{"formula": "Be3Mn4Si3O12S", "sg": "P-43n", "xc": "optB86b-vdW", "remark": "in its own antiferromagnetic order", "net moment [μB per atom]": 0.00}
{"formula": "monazite-type CePO4", "xc": "r²SCAN+U", "isotropic shear modulus [GPa]": 55.3, "isotropic Young's modulus [GPa]": 144, "isotropic Poisson's ratio": 0.299, "elastic constant C11 [GPa]": 256, "elastic constant C12 [GPa]": 74.2, "elastic constant C13 [GPa]": 72.8, "measured": "shear modulus = 58 GPa (polycrystal), Young's modulus = 150 GPa (polycrystal)"}
{"formula": "As2 U1", "sg": "P4/nmm", "xc": "rev-vdW-DF2", "remark": "in its own antiferromagnetic order", "net moment [μB per atom]": 0.00}
{"formula": "1:2 ordered perovskite Ba3MgTa2O9", "xc": "MS2", "calculated least direct gap [eV]": 3.82}
{"formula": "clathrate-I Ba4Au3Ge20", "xc": "r2SCAN meta-GGA", "volume [Å³ per atom]": 23.6, "measured": "volume = 23.32 Å³/atom (diffraction)"}
{"formula": "Ti2AlN MAX phase", "xc": "r²SCAN+rVV10", "isotropic shear modulus [GPa]": 132, "isotropic Young's modulus [GPa]": 315, "isotropic Poisson's ratio": 0.192, "elastic constant C11 [GPa]": 344, "elastic constant C12 [GPa]": 73.3, "elastic constant C13 [GPa]": 95.6, "measured": "shear modulus = 112 GPa (ultrasonic pulse echo), Young's modulus = 235 GPa (ceramic, approximate; hot pressed at 1300 C, about 96% Ti2AlN with minor Ti3Al, TiN, Ti3AlN, ultrasonic), Poisson's ratio = 0.238 (ultrasonic pulse echo)"}
{"formula": "antifluorite K2Se", "xc": "vdW-DF-cx", "energy of formation [eV per atom]": -1.12, "measured": "formation enthalpy = -373 kJ/mol (CaF2 structure (C1), 298 K)"}
{"formula": "L12 ScAl3", "sg": "Pm-3m", "xc": "BLYP", "elastic constant C33 [GPa]": 158, "elastic constant C44 [GPa]": 50.9, "elastic constant C66 [GPa]": 50.9}
{"formula": "kesterite Cu2ZnGeS4", "sg": "I-4", "xc": "RPBE", "volume [Å³ per atom]": 19.8}
{"formula": "In1 Na1 O6 Te2", "sg": "Pbca", "xc": "vdW-DF3-opt2", "energy of formation [eV per atom]": -1.45}
{"formula": "rocksalt ZrC", "xc": "r²SCAN+rVV10", "energy of formation [eV per atom]": -1.03, "measured": "formation enthalpy = -207.1 kJ/mol, or -1.073 eV/atom (298 K)"}
{"formula": "hexagonal Pd2Ge", "sg": "P-62m", "xc": "r2SCAN meta-GGA", "cohesive energy [eV per atom]": 4.54}